The (110) surface of SnSiO4 (I41/amd) (9.3 Å film) was studied in GGA-PBE, where its electron affinity (EA) equals 6.09 eV.
Within GGA-PBEsol, a (001)-oriented intermetallic Mg2LaNi surface (Cmcm) (12.4 Å film) is found to have an electron work function of 3.29 eV.
ordered InSe0.5S0.5 (R3m) was studied in MACE-MPA-0+D3(BJ) (machine-learned potential), where its Hill-averaged shear modulus G_H equals 15.44 GPa, its E_VRH equals 38.85 GPa, its elastic constant C11 equals 73.61 GPa, its elastic constant C12 equals 28.28 GPa, its elastic constant C13 equals 8.50 GPa and its elastic constant C33 equals 31.93 GPa.
Within PET-OMat-S (machine-learned potential), Mn substituting for Hf in C15 HfV2 (Fd-3m) (1 in 8) is found to have a substitutional energy of 0.46 eV.
Within GGA-PBE, the (100) surface of LiCoAs (P4/nmm) (5.6 Å film) is found to have an electronic DOS in a window of about ±0.2 eV centered on the Fermi energy of 0.638 states/eV per atom, an electron spin polarization in an energy window around E_F of -31.86 % and a largest atomic spin magnetic moment of 0.484 μ_B.
Within GGA-PBE, a Pb dopant on an In site (Pb_In) in zinc-blende InBi (1 in 16) is found to have an electronic DOS in a window of about ±0.4 eV centered on the Fermi energy of 0.165 states/eV per atom.
A neutral vacant O site (Va_O) (site 1 of 4) in Sn2GeSiO8 (Cmm2) (24-atom cell) was studied in HSE06@PBE, where its calculated max. energy gap near E_F equals 3.228 eV and its calculated HOMO-LUMO gap equals 3.228 eV.
Within WC, a (11-20)-oriented ZnSiPAs surface (R3m) (5.7 Å film) is found to have an electronic DOS in a window of about ±0.2 eV centered on the Fermi energy of 0.324 states/eV per atom.
The (001) surface of Ta2NbGe6 (C222) (13.5 Å film) was studied in GGA-PBEsol, where its electronic density of states at the Fermi level N(E_F) equals 0.709 states/eV per atom.
a (110)-oriented rock-salt ErAs surface (4.0 Å film) was studied in CHGNet 0.3.0 (machine-learned potential) (remark: not the ground state), where its surface energy σ equals 0.82 J m⁻².
a (11-20)-oriented ordered MnSe0.5Te0.5 surface (R3m) (4.2 Å film) was studied in GGA-PBEsol (remark: not the ground state; doubtful), where its electronic DOS in a window of about ±0.2 eV centered on the Fermi energy equals 0.294 states/eV per atom and its electron spin polarization in an energy window around E_F equals -53.95 %.
A two-dimensional (2D) nanosheet of Tl2HF was studied in MS2 (remark: doubtful), where its IP equals 5.04 eV.
Within GGA-PBE, a (001)-oriented surface of ruthenium rhodium oxide (RuRhO4) (P21/c) (7.7 Å film) is found to have a mean nearest-neighbour (NN) spacing of 1.920 angstrom, a vertical distance between the film's topmost and bottommost nuclei of 6.590 angstrom and a smallest interatomic separation of 1.840 angstrom.
SnSSe (P3m1) was studied in r2SCAN+rVV10, where its calculated max. energy gap near E_F equals 0.720 eV and its calculated HOMO-LUMO gap equals 0.720 eV. As measured, SnSSe (alloy, P-3m1) has a band gap of 1.59 eV (nanostructure, diffuse reflectance).
a (0001)-oriented α-quartz SiO2 surface (P3121) (9.1 Å film) was studied in DFT-LDA, where its IP equals 8.62 eV. Experimentally, SiO2 (amorphous) has an ionisation energy of 9.4 eV.
Al2GeSiO7 (Cm) was studied in r²SCAN, where its smallest interatomic separation equals 1.584 angstrom.